First-principles data

Formula; Symmetry; System; Theory; Remark; Computed E_gap [eV]; observed
orthorhombic Al2Co4GaMn; Pmmm, no. 47; -; DFT-r2SCAN; doubtful; 0.00; -
rhombohedral Bi2SSb2Te5; R3m, no. 160; under uniaxial strain of +2% in the [11-20] direction, other dimensions fixed; r²SCAN+D3(BJ); -; 0.52; -
trigonal AgCu4Ir; P3m1, no. 156; -; DFT-HSE06; -; 0.00; -
orthorhombic Ag3Co2InRu4; Amm2, no. 38; in the unit cell of Co2InAg3Cu4; DFT-PBEsol; -; 0.00; -
tetragonal trivanadium silicide (V3Si); I-42m, no. 121; -; DFT-PBEsol; -; 0.00; V3Si (phase not stated): band gap = 0 eV (a metal, no gap)
monoclinic Pb5S5SeSn; Pm, no. 6; uniaxially strained by -1% along [100]; DFT-r2SCAN; -; 0.27; -
rhombohedral C2SiV; R3m, no. 160; -; DFT-HSE06; -; 0.00; -
Ga2F3; C2/m; -; evGW@r²SCAN; -; 4.41; -
hexagonal BiEu3Na3Sb2; P-62m, no. 189; -; revM06; -; 2.20; -
USi3; Pm-3m; +1% biaxial strain in the (001) plane; DFT-r2SCAN; -; 0.00; unstrained USi3 (Pm-3m): band gap = 0 eV (a metal, no gap)
tetragonal AsLa2Se; P4/mmm, no. 123; -; DFT-PBEsol; -; 0.00; -
In2Si2O7; C2/m; -; GW (G0W0@PBEsol); -; 5.00; -
hexagonal BGaN2; P-6m2, no. 187; 2 GPa; rev-vdW-DF2; -; 1.07; -
tetragonal InMn2Ta; P4/mmm, no. 123; alternating spin-up and spin-down (001) planes; DFT-PBEsol; -; 0.00; -
In2AlTeSe2; Cm; -2% biaxial strain in the (001) plane; r²SCAN+D3(BJ); -; 1.51; -
orthorhombic CoTi; Pnma, no. 62; -; optB88-vdW; -; 0.00; CoTi (Pm-3m): band gap = 0 eV (a metal, no gap)
monoclinic Hg2SeTe3Zn2; Cm, no. 8; -; DFT-HSE06; -; 0.34; -
monoclinic BaK2Pb2Te4; C2/m, no. 12; -; DFT-HSE06; -; 1.17; -
monoclinic Ca4HfO8Pt; P2/m, no. 10; -1.5% (010) biaxial strain; DFT-r2SCAN; -; 1.51; -
rhombohedral BiO6OsSr2; R-3, no. 148; -; HSE12s; -; 1.99; -
trigonal Ca2CN2H2; P-3m1, no. 164; -; DFT-r2SCAN; -; 3.28; -
monoclinic C2MgN2Se2; P21/c, no. 14; 1.5 GPa; rVV10; -; 2.75; -
orthorhombic CuNbPd6; Amm2, no. 38; +3% (010) biaxial strain; MS-B86bl; -; 0.00; -
HfS3; Cmcm; -; rev-vdW-DF2; -; 0.90; HfS3 (monoclinic P2_1/m, P21/m): band gap = 2.45 eV (single crystal, UV-VIS absorption)